WC gives TiNb2Co4Ag intermetallic (C2/m, #12) a calculated VBM–CBM gap of 0.00 eV.
HISS predicts that PtFe (Pmma) has a magnetic moment of 1.82 μB/atom. Experiment gives PtFe (P4/mmm) a saturation moment per atom of 1.7 μB (magnetization).
DFT (LDA) gives the (110) surface of Sr5CaZn4 (P4/mmm) (10.9 Å film) a specific surface energy of 0.84 J/m².
DFT-r2SCAN predicts that a neutral molybdenum-on-sulfur antisite defect (MoS) (next to 1 Re and 2 Ti) in a sheet of titanium molybdenum rhenium sulfide (TiMoReS6) (27-atom host supercell) has a height difference Δz between the highest and lowest atoms of 3.391 Å, a mean radial displacement of the defect's first coordination shell (positive outward) of 0.076 Å and a maximum displacement of a host atom from its unrelaxed position of 0.228 Å.
DFT-HSE06 predicts that the (100) facet of zirconium nickel silicide (ZrNiSi2) (Cmcm, #63) (9.2 Å slab) has a DOS near E_F (about ±0.2 eV) of 0.368 states/eV per atom.
DFT-r2SCAN predicts that the (110) facet of ZrRuFeSn intermetallic (F-43m, #216) (8.9 Å slab) has a DOS near E_F (about ±0.2 eV) of 0.625 states/eV per atom, a spin polarization near the Fermi level of -3.08 % and a maximum site-projected spin moment of 2.725 μB.
DFT-PBEsol predicts that the (100) surface of Au2PdSn (I-4m2) (6.1 Å film) has a calculated VBM–CBM gap of 0.00 eV.
DFT-HSE06 gives the neutral germanium vacancy (VGe) in La8Ge3AsTe4 (R-3m, #166) (32-atom supercell, elemental reference states) (remark: doubtful: it includes the strain energy of another functional's geometry) a defect formation enthalpy ΔH_f of 2.79 eV.
DFT-r2SCAN predicts that the (110) facet of YZn4Ga2 intermetallic (Cmmm, #65) (7.7 Å slab) has an average nearest-neighbor distance ⟨d_NN⟩ of 2.576 Å, a distance between the top and bottom atomic planes of the slab of 7.064 Å and a min. internuclear distance of 2.435 Å.
DFT-PBEsol predicts that Zn substituting for Li in LiLuC2O6 (R-3) (1 in 4) has an energy of substitution of 4.60 eV.
DFT-HSE06 gives a neutral tin-on-lanthanum antisite defect (SnLa) (next to 2 La, 2 Pd and 5 Sn) in La4PdSn3 intermetallic (Pmm2, #25) (32-atom supercell, elemental reference states) (remark: doubtful: it includes the strain energy of another functional's geometry) a defect formation enthalpy ΔH_f of 2.23 eV.
GW (G₀W₀@r2SCAN) gives a neutral W vacancy in CaWO4 (C2/c) (24-atom cell) a calculated E_LUMO − E_HOMO of 3.369 eV.
DFT-PBEsol predicts that a selenium dopant on an oxygen site (SeO) (site 3 of 3) in potassium lanthanum titanium oxide (KLaTi2O6) (Amm2, #38) (on 1 of 24 sublattice sites) has a lattice parameter a of 8.117 Å, a lattice parameter b of 5.509 Å, a length of lattice vector c of 5.524 Å, a ⟨d_NN⟩ (dopant site, 2-fold coordination) of 2.396 Å and a ΔV_atom/V_atom of 4.940 %.
DFT-HSE06 gives a cobalt dopant on a copper site (CoCu) in sodium copper zirconium sulfide (NaCuZrS3) (Cmcm, #63) (on 1 of 6 sublattice sites) a lattice parameter a of 3.701 Å, a lattice parameter b of 13.08 Å, a length of lattice vector c of 9.773 Å, a ⟨d_NN⟩ (dopant site, 4-fold coordination) of 2.301 Å and a ΔV_atom/V_atom of 0.030 %.
HISS gives TaNbCo3Al3 intermetallic (P4mm, #99) a DOS near E_F (about ±0.4 eV) of 0.353 states/eV per atom, a spin polarization near the Fermi level of 11.49 % and a maximum site-projected spin moment of 2.185 μB.
r2SCAN+D4 gives a phosphorus dopant on a tellurium site (PTe) (site 2 of 4) in Hg3Cd5Se2Te6 (Pmm2, #25) (on 1 of 12 sublattice sites) a calculated max. energy gap near E_F of 0.232 eV and a calculated E_LUMO − E_HOMO of 0.000 eV.
HSE12s gives the (100) facet of magnesium gallium arsenide (MgGaAs) (C2, #5) (3.7 Å slab) an E_vac − E_VBM of 4.52 eV.
DFT (LDA) predicts that Cd2GeSiP4 (I-4, #82) has an enthalpy of formation of -0.16 eV/atom.
PET-MAD-S 1.6 (machine-learned potential) gives YScGa intermetallic (P4/nmm, #129) a lowest zone-center optical phonon frequency (negative if imaginary) of 106.3 cm^-1.
r2SCAN-L gives Sc substituting for Y (17-fold site) in Y3Ag3Ga8 (C2/m) (1 in 6) a DOS near E_F (about ±0.4 eV) of 0.304 states/eV per atom.
PET-MAD-S 1.6 (machine-learned potential) predicts that the (100) facet of Ag2SrSbAs (P4/nmm, #129) (11.5 Å slab) has a specific surface energy of 0.63 J/m².
DFT-HSE06 gives a neutral Hg-on-S antisite (next to 3 Hg and 1 Zn) in HgZn2SSe2 (Pm) (24-atom cell) a calculated max. energy gap near E_F of 0.478 eV.
vdW-DF2 predicts that Si substituting for In in Y4InSnC2 (P-6m2) (1 in 4) (remark: doubtful: it includes the strain energy of another functional's geometry) has an energy of substitution of 0.29 eV.
DFT-r2SCAN predicts that an arsenic dopant on a phosphorus site (AsP) in calcium rhodium phosphide (CaRh2P2) (I4/mmm, #139) (25% As doping) has a DOS near E_F (about ±0.4 eV) of 0.539 states/eV per atom.